HSE06 predicts that a 3C-CSi(1 1 0) slab (9.3 Å slab, dangling bonds saturated with H) has a calculated band gap of 2.98 eV. Experiment gives bulk CSi (cubic, F-43m) a band gap of 2.39 eV (300 K).

PBEsol predicts that the (010) surface of FeSb2 (space group Pnnm) (6.4 Å film) (remark: doubtful) has a DOS near EF (about ±0.2 eV) of 0.662 states/eV per atom.

PBE predicts that an OTe2Y2(11-20) slab (space group P-6m2) (film thickness 4.0 Å) has an electron affinity (EA) of 3.49 eV.

r²SCAN gives a tetragonal C2Y(1 0 0) slab (space group I4/mmm) (film thickness 7.2 Å) a ⟨dNN⟩ of 1.688 Å, a vertical distance between the film's topmost and bottommost nuclei of 5.682 Å and a minimum atomic pair distance r_min of 1.281 Å.

SevenNet-l3i5 (machine-learned potential) gives CaMg4O24PbS6 (space group P-3) an isotropic shear modulus μ (Hill approximation) of 31.66 GPa, a Hill-averaged Young's modulus of 76.33 GPa, a highest Gamma-point phonon wavenumber of the calculated cell of 1205 cm⁻¹, a mixing energy relative to CaMg2S3O12 and PbMg2S3O12 in the P63/m structure of -2.775 meV per atom, a Poisson's ratio (Voigt–Reuss–Hill average) of 0.205 and a polycrystalline P-wave velocity of 5.176 km/s.

PBEsol gives Al5InN6 (space group P31m) an atomic volume of 11.2 A^3/atom.

GFN1-xTB (tight binding) predicts that Al3As4In (space group Amm2) has an atomic volume of 22.1 A^3/atom.

PBEsol predicts that a C2Ge5Si(11-20) slab (space group P3m1) (film thickness 7.2 Å) has an electron affinity (EA) of 4.36 eV.

r²SCAN gives a vanadium-for-Ti substitution (site 1 of 2) in HfO8Ti3 (space group C222) (sublattice concentration 1/9) (remark: doubtful: it includes the strain energy of another functional's geometry) a substitution energy E_sub of 2.46 eV.

PBE predicts that Ge substituting for Si in TiSi (space group Cmmm) (under +1.2% of biaxial strain in the (100) plane, 6.25% Ge) has a DOS near EF (about ±0.4 eV) of 0.591 states/eV per atom.

MS2 gives BCo2 (space group I4/mcm) a DOS near EF (about ±0.4 eV) of 0.560 states/eV per atom, a spin polarization near the Fermi level of -39.48 % and a highest spin magnetic moment among all atomic sites of 1.352 Bohr magnetons. In the lab, BCo2 (I4/mcm) shows an ordered moment of 0.76 μB (tetragonal I4/mcm, for Co, magnetization).

PBEsol predicts that a rock-salt CTi(0 0 1) slab (space group Fm-3m) (film thickness 10.7 Å) has a DOS near EF (about ±0.2 eV) of 0.162 states/eV per atom.

PBEsol predicts that a Hg2Th(11-20) slab (space group P63/mmc) (film thickness 4.8 Å) has a surface formation energy of 1.05 J/m².

PBE predicts that GaIn4P5 (space group Cm) has a lattice constant a of 7.191 Å, a cell parameter along the b axis of 4.152 Å and a lattice parameter c of 17.14 Å.

PBEsol gives CaMg4Y (space group F-43m) a DOS near EF (about ±0.4 eV) of 0.813 states/eV per atom.

LDA gives an isolated sheet of GeSSeSn (space group Pm) (number of layers: 4) (remark: doubtful) a conduction-band effective mass of 0.31 m₀.

PBE+D3 predicts that CdGeLi2O4 (space group C2221) has an atomic volume of 12.8 A^3/atom. When CdGeLi2O4 (Pmn21) is measured, the volume is 11.65 Å³/atom (diffraction).

WC predicts that a B2 AlRu(1 1 0) slab (film thickness 8.4 Å) has a DOS near EF (about ±0.2 eV) of 0.860 states/eV per atom.

PBE gives CoNiSi (space group Pnma) a DOS near EF (about ±0.4 eV) of 0.761 states/eV per atom.

HSEsol predicts that GeSe8Sn3 (space group P-3m1) has a calculated band gap of 0.63 eV.

PBEsol gives NNbO7TaY2 (space group P1) (close dopant pair) a lattice constant a of 6.599 Å, a cell parameter along the b axis of 6.565 Å, a lattice parameter c of 7.220 Å and a shortest N–N distance of 1.498 Å.

MACE-MPA-0 (machine-learned potential) predicts that Cd2MgZnSn4O12 (space group R3) has an atomic volume of 12.6 A^3/atom.

PBEsol predicts that the point defect Vac_La^{×} in Ba2LaNbO6 (space group C2/m) (relative to the pure elements, supercell of 40 atoms) has a formation energy E_f of 11.88 eV.

r²SCAN+rVV10 gives a film with its surfaces parallel to the (100) planes of B2Ru (~7 Å thick) an electron work function of 4.96 eV.

PBE predicts that the (100) surface of LaNi2SnSi (space group I4mm) (8.5 Å film) has a surface formation energy of 1.14 J/m².

LDA gives the point defect Zn_Al^{×} in AlZn (space group R-3m) (50-atom simulation cell) (remark: doubtful: the k-mesh, or the interpolation on it, may be too coarse) a DOS near EF (about ±0.4 eV) of 0.307 states/eV per atom.

HSE06@PBE predicts that an As2CaCd2(11-20) slab (space group P-3m1) (film thickness 4.5 Å) has an electron affinity (EA) of 3.48 eV.

PBEsol gives Cu2RhZr3 (space group Cmmm) a DOS near EF (about ±0.2 eV) of 0.879 states/eV per atom.

PBE+D3(BJ) predicts that an AlAs(1 1 0) slab (film thickness 4.0 Å) (remark: doubtful: it includes the strain energy of another functional's geometry) has a surface formation energy of 0.81 J/m².

PET-OMat-S (machine-learned potential) gives the point defect Vac_Pt^{×} in L1₁-ordered CuPt (32-atom supercell, Pt-rich conditions) a formation energy E_f of 1.96 eV.

PBEsol gives an AgBr2Cu(11-20) slab (space group R3m) (film thickness 8.4 Å) (remark: doubtful: it includes the strain energy of another functional's geometry) a surface formation energy of 0.07 J/m².

PBEsol predicts that a neutral Mo vacancy (next to 6 Mo and 2 Ta) in TaMo (space group R-3m) (32-atom cell, Ta-rich) has a formation energy E_f of 4.12 eV.